Calculated properties

In experiments on CdTe (P63mc), the band gap is 1.47 eV (film, UV-Vis absorption). Calculations on hexagonal CdTe (-1% uniaxial strain along [0001]) with DFT (LDA) yield a calculated smallest direct gap of 0.678 eV.
In the lab, unstrained YN (Fm-3m) shows a smallest direct gap of 1.45 eV (powder, optical absorption edge). Calculations on rock-salt YN (+3% uniaxial strain along [001]) with HISS yield a calculated smallest direct gap of 2.099 eV, an energy relative to the unstrained cell of 11.05 meV/atom and a uniaxial stress, positive in tension of 7.732 GPa.
With r2SCAN+D4, we obtain for CsKRb₂Ag₄Te₄ [I4mm] a calculated smallest direct gap of 1.323 eV.
Calculations on CuAgCl₂ [P4̄m2] with DFT (r2SCAN) yield a calculated smallest direct gap of 0.601 eV.
With HSE12s, we obtain for C₂CdN₂S₂ [P2₁/c] a calculated smallest direct gap of 4.268 eV.
Calculations on KB₃S₅ [P1] with GW (G0W0 from HSE06) yield a calculated smallest direct gap of 4.710 eV.
Calculations on Sr2MgTeO6 [C2/m] (on the lattice of Sr2PdTeO6) with hybrid DFT (HSE06) yield a calculated smallest direct gap of 3.907 eV.
With B3LYP, we obtain for MgZn₅O₆ [P3̄m1] (+1% uniaxial strain along [0001]) a calculated smallest direct gap of 3.481 eV.
With HSE12s, we obtain for BeZn₃Se₂Te₂ [Pmm2] a calculated smallest direct gap of 2.442 eV.
Calculations on Sr₂AsI [R3̄m] with GW (G0W0 from r2SCAN) yield a calculated smallest direct gap of 2.826 eV.
Calculations on LaCuHfS₄ [Imma] with hybrid DFT (HSE06) yield a calculated smallest direct gap of 1.250 eV.
With optB88-vdW, we obtain for Na4H2O2BrCl [Pm] (-1% uniaxial strain along [010]) a calculated smallest direct gap of 3.533 eV.
With DFT (r2SCAN), we obtain for Zn5S3Te2 [C2] (+1.5% uniaxial strain along [010]) a calculated smallest direct gap of 1.994 eV.
In experiments on MgO2 (Pa-3), the optical gap is 4.41 eV (nanostructure, UV-Vis absorption). With LDA (VWN), we obtain for cubic MgO₂ (-1.5% biaxial strain in the (001) plane) a calculated smallest direct gap of 4.234 eV.
Calculations on Hf₂N₂S [P3̄m1] with HSEsol yield a calculated smallest direct gap of 2.888 eV.
With hybrid DFT (HSE06), we obtain for Cu₂InAlSeS₃ [P1] a calculated smallest direct gap of 1.925 eV and a hole mass (harmonic mean over directions) of 0.544 m_e.
Experimentally, Li2CO3 (C2/c) has an optical gap of 7.5 eV (roughly, between 7.1 and 7.6 eV by the onset's assumed shape, at 295 K, by reflection electron energy loss spectroscopy). Calculations on zabuyelite (Li₂CO₃) [C2/c] with CAM-B3LYP yield a calculated smallest direct gap of 10.71 eV.
Calculations on ZrSSe [R3̄m] with HSE06+D3(BJ) yield a calculated smallest direct gap of 1.946 eV.
Calculations on PbZnSSe [P6₃mc] (at 2 GPa) with WC yield a calculated smallest direct gap of 1.254 eV.
Experimentally, unstrained ZnS (2H, P63mc) has a band gap of 3.91 eV (2 K, gap at Gamma). Calculations on 2H-ZnS (+2% biaxial strain in the (10-10) plane, other dimensions held) with DD-RSH-CAM yield a calculated smallest direct gap of 3.729 eV.
With DD-PBE0, we obtain for AsS₂ [C2/m] a calculated smallest direct gap of 2.010 eV.
With r2SCAN+D3(BJ), we obtain for NaTaOCl₄ [C2] (-1.6% biaxial strain in the (100) plane) a calculated smallest direct gap of 3.226 eV.
As measured, MgTe (F-43m) at ambient pressure has a band gap of 3.5 eV (quoted in the Experimental column of Table 1). With DFT (PBEsol), we obtain for MgTe [R3m] (at 0.5 GPa) a calculated smallest direct gap of 2.427 eV.
Calculations on Na₂CdGeS₄ [I4̄] with SCAN yield a calculated smallest direct gap of 2.813 eV.